DFT results

| Formula | Symmetry | System | Theory | Remark | Theoretical electronic band gap [eV] | measured |
|---|---|---|---|---|---|---|
| CuSrO6I (11-20) | P312, #149 | film thickness 5.1 Å | PBEsol+DMFT | - | 2.12 | - |
| Hf2S3Se | P2_1/m, #11 | freestanding sheet, 3 monolayers | HSE06+D3 | - | 1.62 | - |
| Hf6CrSn2 | P-62m | - | vdW-DF-cx | - | 0.00 | - |
| Be2Ru | P63/mmc | (10-10) surface, 11.2 Å film | HSE03 | - | 0.00 | bulk Be2Ru (phase not stated): band gap = 0 eV (a metal, no gap) |
| GaHg2AgSe3S | Cm, #8 | - | DFT-LDA | - | 0.00 | - |
| K3BAs2 (110) | C2/c, #15 | film thickness 12.6 Å | HISS | - | 1.93 | - |
| HfSn2SiO6 | R3, #146 | freestanding sheet, 3 monolayers | DFT-LDA | - | 2.13 | - |
| Nb3CN2 | P-62m | (10-10) surface, 8.9 Å film | DFT (PBEsol) | - | 0.00 | - |
| CaGe3 (100) | I4/mmm, #139 | film thickness 7.6 Å | DFT (PBEsol) | - | 0.00 | bulk CaGe3 (I4/mmm): band gap = 0 eV (a metal, no gap) |
| In8NAs7 | R3 | - | r2SCAN0 | doubtful: the run may have ended in a false, metastable or unconverged electronic or spin state | 0.60 | - |
| SnPbSSe | Pm, #6 | freestanding sheet, 2 monolayers | HISS | - | 0.42 | - |
| Ba2Pd6CuP | R-3m | (11-20) surface, 10.2 Å film | r2SCAN meta-GGA | - | 0.00 | - |
| ZnTiZr4 (110) | P4/mmm, #123 | film thickness 4.4 Å | PBEsol+DMFT | - | 0.00 | - |
| SnPb4S5 (110) | I4/m, #87 | film thickness 6.6 Å | HISS | - | 1.62 | bulk Pb0.8Sn0.2S (alloy, Pnma): band gap = 1.22 eV (295 K, diffuse reflectance) |
| AuRhMg2 | P4/mmm, #123 | - | HSE06 hybrid DFT | - | 0.00 | - |
| scheelite WSrO4 (101) | - | film thickness 9.8 Å | HISS | - | 6.84 | - |
| Au2EuGe2 | I4/mmm, #139 | - | DFT (PBEsol) | - | 0.00 | - |
| Al3V2 | C2/m, #12 | - | r2SCAN+rVV10 | - | 0.00 | - |
| PtSrRa2O6 (110) | Fm-3m, #225 | film thickness 9.1 Å | HSE06 hybrid DFT | - | 0.00 | - |
| VMgN2 (11-20) | R-3m, #166 | film thickness 5.8 Å | HSE06 hybrid DFT | doubtful | 0.62 | - |
| AlInSrGe2 | P3m1, #156 | - | PBEsol+D3 | - | 0.00 | - |
| HgBeS2 (11-20) | R3m, #160 | film thickness 9.3 Å | r2SCAN meta-GGA | - | 1.77 | - |
| PdNiSn4 | P21/c | - | HSE06 hybrid DFT | - | 0.00 | - |
| Pd4SrSi2 (001) | P4_2/mnm, #136 | film thickness 9.4 Å | HSE06 hybrid DFT | - | 0.00 | - |